DFT results

HSE06@PBE predicts that tetragonal Na2Ba2H3F3 (P-4m2, no. 115) has a calculated lowest direct band-gap energy E_dir of 4.684 eV.

HSE06@PBE predicts that cubic Ba3CaBr8 (Pm-3m, no. 221) has a calculated lowest direct band-gap energy E_dir of 4.928 eV.

mBJ predicts that tetragonal Hf2ZrTiS8 (P-42m, no. 111) has a calculated lowest direct band-gap energy E_dir of 1.203 eV.

rSCAN predicts that trigonal ScGaN2 (P3m1, no. 156) has a calculated lowest direct band-gap energy E_dir of 2.644 eV.

DFT-r2SCAN gives orthorhombic YSc2In2N5 (Imm2, no. 44) a calculated lowest direct band-gap energy E_dir of 1.403 eV.

GW (G₀W₀@PBE) gives rock-salt lithium bromide a calculated lowest direct band-gap energy E_dir of 7.172 eV. As measured, it has an optical gap of 7.2 eV (lowest absorption peak).

RPBE gives monoclinic zinc metaphosphate (C2/c, no. 15) (+4.5% shear strain between [001] and [010]) a calculated lowest direct band-gap energy E_dir of 4.961 eV.

HSE06@PBE gives cubic Na2TaNbO6 (Fm-3m, no. 225) (at 12 GPa) a calculated lowest direct band-gap energy E_dir of 3.917 eV.

GLLB-SC gives monoclinic CdZnO2 (Cm, no. 8) (-0.75% biaxial strain in the (001) plane) a calculated lowest direct band-gap energy E_dir of 1.276 eV.

mBJ predicts that tetragonal Li2TaNbO6 (P4/m, no. 83) has a calculated lowest direct band-gap energy E_dir of 3.431 eV.

DFT-r2SCAN predicts that trigonal Mg5ZnO6 (P31m, no. 157) (+3% biaxial strain in the (10-10) plane) has a calculated lowest direct band-gap energy E_dir of 3.456 eV.

HSE06@PBE gives Na2SiO3 (Cmc21) (-1% biaxial strain in the (010) plane) a calculated lowest direct band-gap energy E_dir of 6.040 eV.